Calculated properties

Experiment gives BeO (P63mc) a band gap of 10.6 eV (wurtzite). When wurtzite BeO is calculated with LMBJ, the calculated direct gap Eg,dir is 9.799 eV.

We ran rev-vdW-DF2 on tetragonal HfZr2SiO8 (space group P-42m) (in the HfZr2TiO8 lattice) and found that its calculated direct gap Eg,dir is 3.676 eV.

When hexagonal TaGe2 (space group P6222) (+1.5% [0001]/[1-100] shear strain) is calculated with DFT-PBEsol, the softest optical mode frequency at q = 0 (negative if unstable) is 71.61 cm^-1.

When cubic ScPdCdZn (space group F-43m) (in the ScPdAuZn lattice) is calculated with DFT (LDA), the density of states within about 0.2 eV of the Fermi energy is 0.565 states/eV per atom and the mean Fermi speed is 5.498 10⁵ m/s.

When A15 V3Ga (space group Pm-3n) is calculated with SCAN, the density of states within about 0.2 eV of the Fermi energy is 1.690 states/eV per atom.

We ran DFT-r2SCAN on wurtzite BeTe (+0.75% equibiaxial strain in (11-20)) and found that its ΔE vs. the undeformed cell is 1.076 meV per atom and its mean in-plane stress σ∥ (positive = tensile) is 1.025 GPa.

When rhombohedral SnHfO3 (space group R3m) (-1.5% equibiaxial strain in (0001)) is calculated with DFT-PBEsol, the static k value is 26.

When MgCO3 (R-3c) is measured, the volume is 9.29 Å³/atom (diffraction). When magnesite (MgCO3) is calculated with DFT-r2SCAN, the atomic volume is 9 Å^3/atom.